{"compound": "TiNbCo2Cu", "space_group": "Pmc21", "method": "PET-OMat-S (machine-learned potential)", "polycrystalline shear modulus in the Voigt-Reuss-Hill approximation [GPa]": 53.20, "Young's modulus (Voigt–Reuss–Hill average) [GPa]": 144.1, "Γ-point frequency of the computational cell's topmost phonon branch [1/cm]": 290.4, "VRH Poisson's ratio": 0.354, "longitudinal acoustic velocity (polycrystalline average) [km/s]": 5.510, "transverse sound velocity v_t of the polycrystalline aggregate [km/s]": 2.618}
{"compound": "monoclinic Mg₂PtAg₂Pd", "space_group": "No. 6", "method": "HISS", "theoretical band-gap energy [eV]": 0.00}
{"compound": "tetragonal Hf₃Si₂", "space_group": "No. 127", "system": "substitutional cadmium on the hafnium site (4-fold site), Cd doping level: 16.7%", "method": "DFT-HSE06", "density of states N(E) averaged over approximately E_F ± 0.4 eV [states/eV per atom]": 0.311}
{"compound": "tetragonal MgZr₂In", "space_group": "No. 123", "system": "substitutional lead on the magnesium site, 1 of 8 replaced", "method": "PET-OMat-S (machine-learned potential)", "energy of substitution [eV]": -0.14}
{"compound": "trigonal Ca₃In₄Ge₂", "space_group": "No. 157", "system": "substitutional lead on the indium site (12-fold site), 1 of 12 replaced", "method": "DFT-r2SCAN", "energy of substitution [eV]": 0.40}
{"compound": "Ga2Al3P5", "space_group": "C2", "system": "Ge substituting for Al (site 2 of 2), 1 in 9", "method": "mBEEF", "remark": "doubtful: it includes the strain energy of another functional's geometry", "energy of substitution [eV]": 2.66}
{"compound": "monoclinic GeSeTe", "space_group": "No. 11", "method": "rVV10", "formation energy from the elements [eV per atom]": -0.10}
{"compound": "AgZnInSe3", "space_group": "Cm", "system": "(010) surface, 8.3 Å film", "method": "DFT-PBEsol", "electron affinity (EA) [eV]": 4.36}
{"compound": "cubic KBaTa₂O₆", "space_group": "No. 225", "system": "neutral nitrogen at an interstitial site, supercell size: 30 atoms, reference: pure elements", "method": "MACE-MPA-0 (machine-learned potential)", "energy of formation [eV]": 3.27}
{"compound": "monoclinic Sc₃Au₂Ga₄", "space_group": "No. 12", "system": "substitutional silicon on the gallium site (next to 1 Au and 2 Ga), 1 of 16 replaced", "method": "SevenNet-l3i5 (machine-learned potential)", "energy of substitution [eV]": -0.16}
{"compound": "famatinite-type InGa₃N₄(100) slab", "system": "film 4.6 angstroms in thickness", "method": "DFT-r2SCAN", "theoretical min. direct gap [eV]": 0.844, "measured": "InGa3N4 (alloy, P63mc): band gap 2.55 eV (film, 105 nm, 295 K, optical transmission)"}
{"compound": "monoclinic HfSn₂PtSe₈", "space_group": "No. 8", "system": "2D form, 2-layer", "method": "DFT (LDA)", "ionisation energy [eV]": 5.81}
{"compound": "tetragonal CsIF(101) slab", "space_group": "No. 139", "system": "film 8.5 angstroms in thickness", "method": "EV93", "ionisation energy [eV]": 4.12}
{"compound": "Pt3SSe2Te3", "space_group": "Cm", "system": "sheet, 1 layer", "method": "rVV10", "remark": "doubtful", "electron affinity (EA) [eV]": 5.01}
{"compound": "tetragonal Ta₃W₂Mo", "space_group": "No. 123", "method": "DFT-r2SCAN", "density of states N(E) averaged over approximately E_F ± 0.2 eV [states/eV per atom]": 0.738}
{"compound": "monoclinic Sc₂Cr₂CSi₂", "space_group": "No. 12", "method": "PBEsol+DMFT", "largest screened d-shell local moment in the paramagnetic phase [μB]": 0.149, "maximum equal-time d-shell moment [μB]": 1.897, "quasiparticle mass enhancement": 1.172}
{"compound": "cubic Ta₂NbRu", "space_group": "No. 225", "method": "r2SCAN-L", "density of states N(E) averaged over approximately E_F ± 0.2 eV [states/eV per atom]": 0.660, "Fermi velocity averaged over the Fermi surface [10⁵ m/s]": 4.795}
{"compound": "rhombohedral Ga₃Al₄P₄As₃", "space_group": "No. 160", "method": "GW (G0W0@r2SCAN)", "theoretical max. energy gap near E_F [eV]": 1.858, "theoretical energy of the lowest unoccupied state relative to the highest occupied state [eV]": 1.858}
{"compound": "NP-LaPdSn(001) slab", "system": "film 15.8 angstroms in thickness", "method": "optB88-vdW", "work function [eV]": 2.79}
{"compound": "tetragonal Sn₃GeSi₂", "space_group": "No. 119", "system": "neutral missing tin atom (next to 4 Si), periodic cell with 30 atoms", "method": "DFT-PBEsol", "remark": "doubtful", "net magnetic moment of the simulation cell (spin only) [μB]": 0.227, "maximum site-projected spin moment [μB]": 0.049}
{"compound": "trigonal CsFeGaF₆", "space_group": "No. 149", "system": "neutral missing fluorine atom, supercell size: 27 atoms, reference: pure elements", "method": "r2SCAN+rVV10", "remark": "doubtful: it includes the strain energy of another functional's geometry", "energy of formation [eV]": 5.28}
{"compound": "Ag3Te", "space_group": "P63/mmc", "system": "(10-11) surface, 10.6 Å film", "method": "DFT-PBEsol", "specific surface energy [J m-2]": 0.28}
{"compound": "GaNbO4", "space_group": "I41md", "method": "HSEsol", "theoretical band-gap energy [eV]": 3.42}
{"compound": "trigonal Au₂Cu₄Sn₅Bi", "space_group": "No. 156", "system": "neutral missing gold atom (site 1 of 2), periodic cell with 36 atoms", "method": "DFT-HSE06", "density of states N(E) averaged over approximately E_F ± 0.4 eV [states/eV per atom]": 0.306}